First-principles data

Task: estimate the r2SCAN result for LiBaF3 in Pm-3m.
Answer: shear modulus 49 GPa and Young's modulus 123 GPa
When it is measured, the shear modulus is 45.9 GPa (Voigt average of measured elastic constants).

Q: What does r2SCAN give for fcc Co?
A: The density is 9.03 g/cm³, the energy above competing phases is 6 meV/atom, the cohesive energy is 4.73 eV/atom and the states at Fermi level is 0.62 per eV per atom.
Experiment gives it a density of 8.8 g/cm³ (fcc, 298 K) and a cohesive energy of 440 kJ/mol (fcc, heat of atomization at 298 K).

Q: What does r2SCAN+rVV10 give for the (111) face of tetragonal CuFe2GaTe4 in I-42m?
A: The surface energy is 0.52 J/m².

Task: estimate the r2SCAN+rVV10 result for the (010) face of monoclinic SiP2O7 in P21/c.
Answer: surface energy 1.05 J/m²

Task: estimate the r2SCAN result for Y3ZnIn2 in P-3m1.
Answer: mass that the first step takes up as H2 0.36 %

Q: What does r2SCAN give for the (100) face of orthorhombic Ni2GeP in Pbcm (NM calculation)?
A: The surface energy is 1.40 J/m².

Q: What does HSE06 give for RaMn2As2 in I4/mmm?
A: The calculated band gap is 1.14 eV.

Task: estimate the HSE06 fit to orders result for CaFe2Si4O12 in C2 (transition: Néel).
Answer: Curie-Weiss temperature by the fit to orders in HSE06 -34 K